DFT results

Crystal	Symmetry	System	Theory	Remark	Result	measured
Ti3Sn	Pm-3m	-	PBE	-	average volume per atom 18 Å3/atom	-
H2CdO2	-	sheet, +1% biaxial strain in its plane	PET-OMat-S (machine-learned potential)	-	lowest ω<sub>opt</sub>(Γ) (< 0 if imaginary) 201.8 1/cm	-
rhodium iridium oxide (RhIrO<sub>4</sub>)	Cmmm, orthorhombic	under an applied pressure of 8 GPa	PBEsol	-	lattice constant a 6.230 Å; unit-cell edge length b 6.274 Å; unit-cell edge length c 3.103 Å; theoretical density 9.834 g/cm^3; mean nearest-neighbour distance 1.925 Å; minimum first-shell distance around Ir 1.907 Å	-
ordered Ga<sub>0.5</sub>Al<sub>0.5</sub>As	P3m1, trigonal	-	r2SCAN	-	calculated band gap 1.2 eV	-
ordered Ge<sub>0.3</sub>Si<sub>0.7</sub>	R3m, rhombohedral	-	Tersoff (force field)	without LO-TO splitting	highest-frequency Γ mode without LO–TO splitting 524 1/cm	Ge0.3Si0.7 (alloy, Fd-3m): highest zone-centre phonon = 499 cm⁻¹ (film, Raman)
SnCO<sub>4</sub>	C2/m, monoclinic	-	PBEsol	-	CBM effective mass 0.51 m0	-
hexagonal lanthanum oxysulfide	P-3m1, trigonal	-	SevenNet-0 (machine-learned potential)	-	average volume per atom 20 Å3/atom	volume = 19.70 Å³/atom (diffraction)
tungsten telluride	-	two-dimensional crystal, biaxially strained in plane by +0.8%	PBE	-	strain energy 1.308 meV atom⁻¹; average in-plane stress (tensile positive) 0.812 N/m	-
Cd<sub>2</sub>Mg<sub>2</sub>SeTe<sub>3</sub>	Amm2, orthorhombic	uniaxial strain ε = +2% along [001]	PBE	-	average volume per atom 34 Å3/atom	-
intermetallic CoNi<sub>2</sub>Cu	P2/m, monoclinic	under biaxial strain of -3.6% in the (010) plane	PBEsol	-	total magnetic moment per atom 0.7 μ_B/atom	-
ordered AlTe0.25Se0.25S0.5	P3m1	3 GPa	r2SCAN+D3(BJ)	without LO-TO splitting	highest-frequency Γ mode without LO–TO splitting 489 1/cm	-
CrGeTe<sub>2</sub>	Pnnm, orthorhombic	under biaxial strain of +1.6% in the (001) plane	PBE	-	total magnetic moment per atom 1.0 μ_B/atom	-
LiSbZr<sub>2</sub>O<sub>6</sub>	C2/m, monoclinic	-	PBEsol	-	average distance from the Sb site to its 5 nearest neighbors 2.274 Å	-
cobalt nickel germanide (CoNiGe<sub>4</sub>)	R-3m, rhombohedral	uniaxial strain ε = +0.5% along [0001]	PBEsol	-	density of states within about 0.2 eV of the Fermi energy 0.340 states/eV per atom; strain energy 0.124 meV atom⁻¹; longitudinal stress in uniaxial tension (+) or compression (−) 0.619 GPa	-
In<sub>4</sub>AsSb<sub>2</sub>P	Pm, monoclinic	-	r2SCAN	-	enthalpy of formation -0.3 eV atom⁻¹	-
scandium indium gallium oxide (Sc<sub>2</sub>InGaO<sub>6</sub>)	Cm, monoclinic	-	PBE	-	enthalpy of formation -2.5 eV atom⁻¹	-